{"formula": "titanium zirconium germanide TiZrGe", "sg": "I4/mmm, no. 139", "case": "constrained to the TiVGe lattice", "xc": "DFT (PBEsol)", "density of states within about 0.2 eV of the Fermi energy [states/eV per atom]": 0.440, "isotropically averaged Drude plasma energy [eV]": 4.822, "intraband plasma frequency ωp (E ∥ ab) [eV]": 5.315, "unscreened plasma frequency along c [eV]": 3.642, "ρ × λ (directional average) [10⁻¹⁶ Ω m²]": 12.41, "basal-plane ρλ [10⁻¹⁶ Ω m²]": 10.77}
{"formula": "Ir₂AuZn₄ intermetallic", "sg": "Cmmm, no. 65", "xc": "SevenNet-l3i5 (machine-learned potential)", "enthalpy of formation [eV/atom]": -0.2}
{"formula": "tin sulfide Sn₄S₅", "sg": "I4/m, no. 87", "xc": "MACE-MPA-0 (machine-learned potential)", "lowest zone-centre optic mode frequency (negative when imaginary) [cm-1]": 59.78}
{"formula": "cesium beryllium antimonide Cs₄BeSb₂", "sg": "R-3m, no. 166", "xc": "DD-RSH-CAM+SOC", "computed bandgap [eV]": 2.2}
{"formula": "V₃Ru intermetallic", "sg": "Fm-3m, no. 225", "xc": "DFT (PBEsol)", "density of states within about 0.2 eV of the Fermi energy [states/eV per atom]": 0.554, "⟨vF⟩ [10⁵ m/s]": 4.963, "isotropically averaged Drude plasma energy [eV]": 6.000, "ρ × λ (directional average) [10⁻¹⁶ Ω m²]": 8.426}
{"formula": "Ba₂MnZn₂P₂O₂", "sg": "I4/mmm, no. 139", "case": "constrained to the Ba₂MnZn₂As₂O₂ lattice", "xc": "r2SCAN meta-GGA", "lowest zone-centre optic mode frequency (negative when imaginary) [cm-1]": 60.19}
{"formula": "PtAlSn intermetallic", "sg": "F-43m, no. 216", "xc": "PBEsol+SOC", "volume per atom [Å³ per atom]": 19}
{"formula": "Ca2MgNP", "sg": "P4/mmm", "xc": "HSE06 hybrid DFT", "enthalpy of formation [eV/atom]": -1.0}
{"formula": "RbCdIrH6", "sg": "F-43m", "xc": "revTPSS", "computed Eg^dir [eV]": 3.002}
{"formula": "titanium gallium carbide Ti₃GaC", "sg": "Cmcm, no. 63", "xc": "DFT (PBEsol)", "computed bandgap [eV]": 0.0}
{"formula": "ScSb₂Se₂S₂Br", "sg": "C2/m, no. 12", "case": "uniaxial ε_[010] = +2%, ε⊥ = 0", "xc": "r²SCAN+D3(BJ)", "nearest-neighbor distance averaged over all atoms [Å]": 2.695, "d_min(Se–first shell) [Å]": 2.690, "longest Se bond length in the first coordination shell [Å]": 2.699}
{"formula": "HgV2O6", "sg": "C2/m", "experiment": "HgV2O6 (Pbca): volume = 11.69 Å³/atom (293 K, diffraction)", "xc": "r2SCAN meta-GGA", "remark": "doubtful", "volume per atom [Å³ per atom]": 13}